{"formula": "AgCuCd2F8", "sg": "P-1", "xc": "r2SCAN", "m(Ag) [μ_B]": 0.58, "m(Cu) [μ_B]": -0.76}
{"formula": "PdPtIn", "sg": "P21/m", "xc": "r2SCAN", "bulk resistivity times mean free path along the axis where the product is largest [×10⁻¹⁶ Ω m²]": 11.8}
{"formula": "TlMnTiCl6", "sg": "Cc", "xc": "r²SCAN+U+rVV10", "unsigned on-site spin magnetic moment (Mn, w/ SOC) [μ_B]": 4.48, "unsigned on-site spin magnetic moment (Ti, w/ SOC) [μ_B]": 0.85, "total ms (with SOC) [μB per formula unit]": 6.00}
{"formula": "Y2CuAu3", "sg": "P4mm", "xc": "r2SCAN", "reflectivity for light of wavelength 450 nm [%]": 45, "reflectivity for light of wavelength 550 nm [%]": 50, "reflectivity for light of wavelength 633 nm [%]": 56, "reflectivity for light of wavelength 650 nm [%]": 56}
{"formula": "YbCuBi", "sg": "P63mc", "xc": "r2SCAN", "magnitude of CQ(Bi) [MHz]": 33.2, "highest NQR transition frequency for Bi [MHz]": 5.53}
{"formula": "Ta2MoS6", "sg": "C2/m", "xc": "r²SCAN+rVV10", "NN Ta–S separation [Å]": 2.36, "NN Mo–S separation [Å]": 2.46}
{"formula": "La2Pd2SbP", "sg": "P-6m2", "xc": "HSE06", "computed E_gap [eV]": 0.0}
{"formula": "Y8NiSe3S4", "sg": "R-3m", "xc": "r2SCAN", "sulfur 3p band centre (filled states only, Fermi level at zero) [eV]": -5.27}
{"formula": "Ca2GaSi", "sg": "Amm2", "xc": "r2SCAN", "G-modulus [GPa]": 39.0, "Young's modulus E [GPa]": 92.5, "Poisson ratio (ν)": 0.19, "density [g/cm3]": 2.96, "bulk modulus [GPa]": 48.9, "universal anisotropic index": 0.16}
{"formula": "Ta11Nb5", "sg": "Pm", "xc": "r2SCAN", "Drude plasma frequency [eV]": 7.59, "rms Fermi velocity ⟨v_F²⟩^(1/2) [×10⁵ m/s]": 5.56, "λ × ρ0 [×10⁻¹⁶ Ω m²]": 5.01, "ωp,min [eV]": 7.53, "largest principal plasma frequency [eV]": 7.66, "ρλ product along the best axis [×10⁻¹⁶ Ω m²]": 4.95}
{"formula": "KBa2TeO6", "sg": "P21/c", "xc": "r2SCAN", "NN Te–O separation [Å]": 1.92, "NN K–O separation [Å]": 2.57, "NN Ba–O separation [Å]": 2.69}
{"formula": "CuMg14CoO16", "sg": "Pmmm", "xc": "r²SCAN+U shifted to the HSE06 gap", "index of refraction for a-polarized light (589 nm)": 1.93, "RI at 589 nm (along b)": 1.70, "refractive index n in the crystallographic c direction at λ = 589 nm": 1.82}
{"formula": "ScZr2InC", "sg": "P4/mmm", "xc": "r2SCAN", "remark": "metallic, and in good metals electrons carry most of the heat", "K/μ": 1.41, "longitudinal sound velocity [km s⁻¹]": 6.32, "shear sound velocity [km s⁻¹]": 3.82, "average speed of sound [km s⁻¹]": 4.22, "characteristic Debye temperature Θ [K]": 472, "minimum lattice thermal conductivity [W/(m K)]": 1.1}
{"formula": "K2NpS4", "sg": "I4/mmm", "xc": "r²SCAN+rVV10 shifted to the HSE06 gap", "computed absorption onset relative to the band gap [eV]": 0.35, "direct optical absorption onset E_onset at 10 μm⁻¹ [eV]": 1.37, "linear absorption coefficient (direct transitions, 589 nm) [per μm]": 22, "η_max of an ideal 0.5 μm thick solar cell (direct transitions only) [%]": 24.2}
{"formula": "CrFeRu2", "sg": "P4/mmm", "xc": "r2SCAN", "density of states at the Fermi level [per eV per atom]": 0.92}
{"formula": "NiSO4", "sg": "P21/m", "xc": "r²SCAN+U+rVV10 shifted to the HSE06 gap", "refractive index (589 nm, nearly ⊥ ab plane)": 1.65, "RI at 589 nm (along b)": 1.77, "n (λ = 589 nm, E at 7° to a)": 1.78, "measured": "NiSO4 (Cmcm): refractive index = 1.695 (powder, at 589 nm, least principal value, grain immersion in white light)"}
{"formula": "Nb3V8Ru", "sg": "R3m", "xc": "r2SCAN", "ratio of absorption cross-section to particle volume for a small sphere suspended in water at wavelengths of 400 to 700 nm [μm²/μm³]": 10, "ratio of absorption cross-section to particle volume for a small sphere suspended in water at wavelengths of 700 to 1350 nm [μm²/μm³]": 2.9}
{"formula": "Co3Ni", "sg": "P63/mmc", "xc": "r2SCAN", "L* (CIELAB colour)": 87, "a* coordinate in CIELAB color space": -1, "colour coordinate b*": 2, "colour coordinate C* (CIELAB)": 2}
{"formula": "Li4NiCuGa2", "sg": "P-4m2", "xc": "r2SCAN", "L* (CIELAB colour)": 86, "a* coordinate in CIELAB color space": 0.00, "colour coordinate b*": 3, "colour coordinate C* (CIELAB)": 3}
{"formula": "Pd2IrO6", "sg": "Pnnm", "xc": "r2SCAN", "mean Pd Bader volume [Å3]": 11.2, "mean Ir Bader volume [Å3]": 11.6, "mean O Bader volume [Å3]": 10.3}
{"formula": "C10H11Cl5N2Re", "sg": "P21/m", "xc": "r²SCAN+rVV10 shifted to the HSE06 gap", "long-wavelength refractive index": 1.84, "high-frequency dielectric constant": 3.39, "index of refraction at 589 nm": 1.89, "long-wavelength birefringence": 0.180, "birefringence at a wavelength of 589 nm": 0.189, "Vd": 20}
{"formula": "Ce2AmO6", "sg": "P-3m1", "xc": "r2SCAN", "λ_dip (reflectance) [nm]": 620, "R at the reflectance dip [%]": 18}
{"formula": "CsLaCoO4", "sg": "P21/m", "xc": "r²SCAN+U", "hole eff. mass (11° from bc-plane normal) [m₀]": 41, "mh* (∥ b) [m₀]": 43}
{"formula": "Sr3Au3In8", "sg": "Immm", "xc": "r2SCAN", "DOS(EF) (with SOC) [per eV per atom]": 0.36}